We ran PET-OMat-S (machine-learned potential) on monoclinic W3Ti (space group C2/m) (-1% uniaxial strain along [010]) and found that its energy relative to the unstrained cell is 1.092 meV/atom and its uniaxial stress, positive in tension is -2.165 GPa.

We ran PBE on Li2PtF6 (space group P42/mnm) (+2% biaxial strain in the (001) plane) (remark: doubtful) and found that its hole mass (harmonic mean over directions) is 7.569 m_e.

When InCl (space group Cmcm) is calculated with PET-OMAD-S (machine-learned potential), the volume is 28 Å³ per atom. Experiment gives InCl (P213) a volume of 29.56 Å³/atom (diffraction).

We ran PBEsol on La3YO6 (space group Cm) and found that its lattice constant a is 13.63 Å, its lattice constant b is 3.857 Å, its lattice constant c is 6.644 Å, its density is 6.539 g/cm³, its mean distance to the nearest neighbour is 2.326 Å and its β of the conventional cell is 118.9 °.

We ran PBEsol on LuYNi4Si4 (space group C2/m) and found that its shortest distance from Si to its first shell of neighbours is 2.257 Å and its longest distance from Si to its first shell of neighbours is 2.378 Å.

We ran PET-OMat-S (machine-learned potential) on TlBiS2 (space group R-3m) (-2.4% uniaxial strain along [11-20]) and found that its lowest optical phonon at the zone centre (negative if imaginary) is 33.04 cm⁻¹.

We ran PBE+U on orthorhombic Al3Gd2Ge4 (space group Cmce) and found that its largest spin moment on one atom is 6.930 μB.

When rhombohedral Co4Al3 (space group R-3m) (on the lattice of Fe3Co4) is calculated with LDA, the mean distance to the nearest neighbour is 2.371 Å and the mean distance from the Al site to its 12 nearest neighbours is 2.386 Å.